DFT results

compound	symmetry	case	functional	remark	result	observed
tetragonal indium bismuth arsenide (In$_{2}$BiAs)	I-42d	-	Meep, on r2SCAN+rVV10	-	polarization extinction ratio (PER) of the wire grid at 193 nm 11.2 dB; wire-grid polarizer transmittance at 193 nm 28 %	-
laitakarite (Bi4Se3)	R-3m	-	r2SCAN+rVV10, with independent particles	-	film extinction coefficient at 248 nm 2.49; n (film, λ = 248 nm) 0.85	-
(10-10) C14 TiZn$_{2}$ surface	-	-	DFT (r2SCAN)	-	workfunction 4.41 eV	-
orthorhombic Ga$_{4}$P$_{3}$N	Amm2	-	r2SCAN+rVV10	without scattering by electrons	a-axis lattice thermal conductivity at 300 K (r2SCAN, phonon BTE) 17.61 W m⁻¹ K⁻¹; BTE-calculated b-direction phonon thermal conductivity κ$_{ph}$ at 300 K in r2SCAN 25.78 W m⁻¹ K⁻¹; c-axis lattice thermal conductivity at 300 K from the Boltzmann transport equation with r2SCAN 20.51 W m⁻¹ K⁻¹; r2SCAN-BTE orientationally averaged lattice thermal conductivity at 300 K in the isotopically pure limit 21.81 W m⁻¹ K⁻¹; phonon thermal conductivity κ$_{ph}$ in the direction where it is highest, from the Boltzmann equation with r2SCAN at 300 K 25.78 W m⁻¹ K⁻¹	-
4H hexagonal perovskite barium rhodate	-	-	DFT (r2SCAN)	-	magnetic moment 0.20 μ_B/atom	-
tetragonal Mo$_{3}$Al$_{2}$GeSi$_{3}$	I4mm	-	r2SCAN+rVV10	-	principal plasma energy ratio ħω_p,mid/ħω_p,max 1; solar absorptance of a flat surface 55 %; visible light transmittance of a film 10 nm thick 30 %; localised surface plasmon Q factor (−ε$_{1}$/ε$_{2}$) for 633 nm light 0.00; reflectance R at λ = 633 nm 43 %; ΔR between polarizations at 633 nm 10 points	-
Ag2CdSiSe3S	Cm	-	DD-r2SCANH with spin-orbit coupling	-	offset of the lowest direct gap above the band gap computed with DD-r²SCANH 0.10 eV	-
PbSnTeO6	P-31c	-	Boltzmann equation in r2SCAN	-	relative coherence contribution to the lattice thermal conductivity at 300 K (BTE, r2SCAN) 5.97 %; r2SCAN Boltzmann-transport lattice thermal conductivity anisotropy (highest/lowest direction) at 300 K 2.25; lattice thermal conductivity along the least conductive direction at 300 K (BTE, r2SCAN) 2.12 W m⁻¹ K⁻¹; average phonon linewidth-to-frequency ratio at 300 K from the Boltzmann transport equation with r2SCAN 1.29 %; mean phonon thermal conductivity at 300 K calculated with the r2SCAN functional 3.88 W m⁻¹ K⁻¹	-
orthorhombic zirconium gold sulfide (Zr$_{3}$AuS)	Cmcm	-	DFT (r2SCAN)	-	average volume per atom 20.2 Å3/atom	-
YRu2SiC	Cmcm	(001) surface	DFT (r2SCAN)	-	E$_{surf}$ 2.24 J/m^2	-
orthorhombic magnesium titanium nitride (MgTi$_{4}$N$_{5}$)	Immm	-	anisotropic Eliashberg theory in r2SCAN	-	anisotropic Eliashberg Tc with the r2SCAN functional (incl. SOC correction, if any) 9.1 K	-
calcite lutetium borate	-	-	DFT (r2SCAN)	-	calculated band gap E$_{g}$ 5.75 eV	-
orthorhombic magnesium scandium oxide (MgSc$_{2}$O$_{4}$)	Imma	-	DD-RSH-CAM	-	calculated band gap E$_{g}$ 7.83 eV	-
ilmenite zinc metastannate	-	-	DFT (r2SCAN)	-	ρ 6.76 g/cm³; E$_{hull}$ (compound itself excluded from the hull) 55 meV/atom; cohesion energy 4.37 eV atom⁻¹	-
(111) cubic intermetallic Ru$_{3}$Sn$_{7}$ surface	Im-3m	-	DFT (r2SCAN)	-	E$_{surf}$ 1.01 J/m^2	-
Cd4ZnS5	R3m	-	DD-RSH-CAM with spin-orbit coupling	-	calculated difference between the lowest direct and fundamental band gaps (E$_{dir}$ − E$_{g}$) in DD-RSH-CAM 0.00 eV	-
K2CO3	P63/mmc	-	DFT (r2SCAN)	-	magnetic moment 0.00 μ_B/atom	-
orthorhombic intermetallic LiPrIn$_{2}$	Cmcm	-	r2SCAN+rVV10	-	E$_{f}$ -0.56 eV atom⁻¹	-
chalcopyrite ZnSiAs2	I-42d	-	DFT (r2SCAN)	-	a-axis lattice thermal conductivity at 300 K (r2SCAN, phonon BTE) 22.56 W m⁻¹ K⁻¹; BTE-calculated b-direction phonon thermal conductivity κ$_{ph}$ at 300 K in r2SCAN 22.56 W m⁻¹ K⁻¹; c-axis lattice thermal conductivity at 300 K from the Boltzmann transport equation with r2SCAN 20.80 W m⁻¹ K⁻¹; Λ$_{50}$ at 300 K (phonon BTE, r2SCAN) 254.0 nm; r2SCAN-BTE orientationally averaged lattice thermal conductivity at 300 K in the isotopically pure limit 22.85 W m⁻¹ K⁻¹; Γ$_{4ph}$/Γ$_{total}$ of heat-carrying phonons at 300 K (r2SCAN, BTE) 9.5 %	thermal conductivity 14 W/(m K) (298 K), thermal conductivity 14 W/(m K) (300 K)
tetragonal lanthanum nickel carbide (La$_{2}$Ni$_{5}$C$_{3}$)	P4/mbm	-	DFT (r2SCAN)	-	magnetic moment 0.00 μ_B/atom	-
orthorhombic titanium rhodium arsenide (TiRhAs)	Pnma	(101) face	DFT (r2SCAN)	-	E$_{surf}$ 1.77 J/m^2	-
orthorhombic hafnium titanium nitride (HfTi$_{2}$N$_{2}$)	Immm	-	linear response in r2SCAN	-	λ$_{ep}$ 0.37	-
monoclinic perovskite bismuth manganite	C2/c	-	r2SCAN+U	-	maximum local magnetic moment 3.42 Bohr magnetons; μ_0M_s 0.75 T; energy by which FM order is favored over the best competing order 29 meV per magnetic atom	saturation moment per atom 0.72 μB (monoclinic distorted perovskite, ceramic, 5 K, magnetometry); BiMnO3 (monoclinic perovskite, C2): ordered moment 3.2 μB (for Mn, 20 K, neutron powder diffraction)
K2MgTe2	Ibam	-	Boltzmann equation in r2SCAN+rVV10	-	relative coherence contribution to the lattice thermal conductivity at 300 K (BTE, r2SCAN) 9.03 %; ratio of the largest to the smallest principal lattice thermal conductivity at 300 K in r2SCAN with van der Waals interactions 2.36; minimum over directions of the lattice thermal conductivity (LTC) at 300 K using r²SCAN with a dispersion correction 0.57 W m⁻¹ K⁻¹; r2SCAN+vdW average phonon linewidth-to-frequency ratio at 300 K 3.2 %; lattice thermal conductivity (κ$_{xx}$ + κ$_{yy}$ + κ$_{zz}$)/3 at 300 K (r2SCAN, BTE) 0.92 W m⁻¹ K⁻¹	-